Calculated properties

With DFT (PBEsol), we obtain for Gd2Ti2O7 [Fd-3m] a maximum spin magnetic moment on a single atom of 6.827 Bohr magnetons. Measurements on it find an ordered moment of 6.7 μB (for Gd, give or take 0.1, the largest, on the ordered three quarters of sites, at 0.03 K, by neutron diffraction, on a powder).

Calculations on a neutral missing oxygen atom (6-fold site) in tetragonal MgO6RhSr2 [I4/m] (supercell of 30 atoms) with r2SCAN meta-GGA (remark: not the ground state) yield a maximum spin magnetic moment on a single atom of 1.125 Bohr magnetons.

Calculations on trigonal CoF6MgSn [P312] with HISS yield a maximum spin magnetic moment on a single atom of 2.751 Bohr magnetons.

With DFT-LDA, we obtain for CrSeBr [P3m1] a maximum spin magnetic moment on a single atom of 3.354 Bohr magnetons.

Calculations on a neutral O vacancy (next to 1 W) in Ba3Sc2WO9 [P-3m1] (30-atom cell) with r2SCAN meta-GGA (remark: doubtful) yield a maximum spin magnetic moment on a single atom of 0.225 Bohr magnetons.

Calculations on substitutional tantalum on the nickel site in wolframite-type nickel molybdate (1-in-4 replacement) with r2SCAN+rVV10 (remark: not the ground state) yield a maximum spin magnetic moment on a single atom of 1.575 Bohr magnetons.

Calculations on the (0 1 0) surface plane of orthorhombic BaFeO5Sr2 [Immm] (film thickness 5.8 Å) with DFT (PBEsol) yield a maximum spin magnetic moment on a single atom of 2.764 Bohr magnetons.

Calculations on substitutional niobium on the zirconium site in rhombohedral ordered Zr0.5Ti0.5F3 [R-3m] (1-in-4 replacement) with DFT-LDA yield a maximum spin magnetic moment on a single atom of 1.339 Bohr magnetons.